{"formula": "CoNi2", "sg": "C2/c", "case": "(100) surface, 8.0 Å film", "xc": "PBEsol+DMFT", "max. long-lived d moment (PM state) [Bohr magnetons]": 1.470, "max. instantaneous d moment [Bohr magnetons]": 1.820, "ratio of the quasiparticle effective mass to the band mass": 3.264}
{"formula": "Mo3WP6SbAs", "sg": "Cm, #8", "xc": "GAM", "formation energy per atom [eV per atom]": -0.07}
{"formula": "Pd2UGe2", "sg": "I4/mmm, #139", "xc": "DFT (LDA)", "remark": "not the ground state", "D(E) averaged from about 0.2 eV below to about 0.2 eV above E_F [states/eV per atom]": 1.992, "spin polarization near the Fermi level [%]": 62.04, "maximum atom-resolved spin moment [Bohr magnetons]": 1.949, "observed": "ordered moment = 1.97 μB (powder, for U, 4.2 K, neutron diffraction)"}
{"formula": "Ga5Mn2", "sg": "P4/mbm, #127", "xc": "r2SCAN+rVV10", "calculated electronic band gap [eV]": 0.00}
{"formula": "Zr3HfS8", "sg": "P2/m, #10", "case": "2D sheet, 1 layer", "xc": "rVV10", "cleavage energy [J/m^2]": 0.38}
{"formula": "ScAsTe(010) surface", "sg": "Pnma, #62", "case": "7.8 Å film", "xc": "WC", "remark": "doubtful: it includes the strain energy of another functional's geometry", "surface energy per unit area [J/m^2]": 1.04}
{"formula": "Al3Rh2Ir", "sg": "P4/mmm, #123", "xc": "LDA (VWN)", "D(E) averaged from about 0.4 eV below to about 0.4 eV above E_F [states/eV per atom]": 0.313}
{"formula": "OsRb2O4", "sg": "I-42m, #121", "xc": "DFT-PBEsol", "G_VRH [GPa]": 3.45, "VRH Young's modulus [GPa]": 9.64, "elastic modulus C11 [GPa]": 28.82, "elastic modulus C12 [GPa]": 12.26, "elastic modulus C13 [GPa]": 11.10, "elastic modulus C33 [GPa]": 19.55}
{"formula": "ZnZr2Mg2", "case": "film with its surfaces parallel to the (001) planes, about 10 Å thick (on the ordered crystal's own axes), with In for the outermost Mg", "xc": "DFT-HSE06", "D(E) averaged from about 0.2 eV below to about 0.2 eV above E_F [states/eV per atom]": 0.894}
{"formula": "HfRuGa5", "sg": "P4/mmm", "case": "Sc substituting for Hf, 1 in 4", "xc": "DFT-HSE06", "ΔE_sub [eV]": -0.69}
{"formula": "TaN", "sg": "P-62m", "case": "Lu substituting for Ta (6-fold site), 1 in 18", "xc": "DFT-PBEsol", "D(E) averaged from about 0.4 eV below to about 0.4 eV above E_F [states/eV per atom]": 0.126}
{"formula": "AlAu2Ca", "sg": "P63/mmc, #194", "xc": "SevenNet-0 (machine-learned potential)", "G_VRH [GPa]": 22.45, "VRH Young's modulus [GPa]": 60.47, "elastic modulus C11 [GPa]": 110.6, "elastic modulus C12 [GPa]": 69.49, "elastic modulus C13 [GPa]": 46.74, "elastic modulus C33 [GPa]": 71.60}